Calculated properties

RPBE run on LiAg₂ [No. 164], (0001) face, 6.8 Å thick film finished: work function = 3.97 eV
DFT-r2SCAN run on YIr2Si2 [I4/mmm], (100) surface, 8.0 Å film finished: work function = 4.44 eV
HSE06@PBE run on In₂GaP₃ [No. 119] finished: calculated minimum direct band gap = 1.345 eV
MACE-MPA-0 (machine-learned potential) run on K₂BiNbO₆ [No. 225] finished: V/N = 14.4 Å^3/atom
DFT-PBE run on PtNi₂, thin (001)-oriented layer, ≈12-Å-thick layer, film plane {110} in the underlying cubic frame finished: density of states within about 0.2 eV of the Fermi energy = 1.633 states/eV per atom, spin polarization ratio near the Fermi energy = -67.04 %, largest on-site spin moment = 0.811 μ_B
DFT-PBE run on MgAgAs-type ScAuSn, titanium-on-scandium substitution, sublattice concentration 1/8 (remark: doubtful) finished: net spin magnetisation per cell = 0.322 μ_B, largest on-site spin moment = 0.189 μ_B
DFT-PBE run on WMoN₂ [No. 64], neutral nitrogen vacancy defect (next to 4 Mo and 2 W), 32 atoms per supercell, pure elements as reference finished: defect formation energy = 1.60 eV
DFT (LDA) run on Sn₄As₃ [No. 166], (10-11) face, 10.7 Å thick film (remark: doubtful: it includes the strain energy of another functional's geometry) finished: surface energy σ = 0.65 J m-2
GLLB-SC run on low quartz (SiO₂) finished: calculated minimum direct band gap = 9.878 eV; vs measured: SiO2 (P42/mnm): optical gap 8.75 eV (single crystal, 290 K, optical absorption threshold)
PBE+D3(BJ) run on WVS₄ [No. 187], bromine-on-sulfur substitution (next to 3 V), 25% Br-doped finished: unit cell dimension a = 3.176 Å, lattice constant c = 12.26 Å, mean distance between the dopant and its 3 nearest neighbours = 2.507 Å, relative variation of the volume per atom = 5.265 %
DFT-PBEsol run on HfZrO4 [I-4m2] finished: calculated minimum direct band gap = 4.217 eV
r2SCAN+SOC run on WS₂, neutral sulfur vacancy defect in a sheet, 36-atom supercell, W-rich conditions (remark: doubtful: it includes the strain energy of another functional's geometry) finished: defect formation energy = 1.77 eV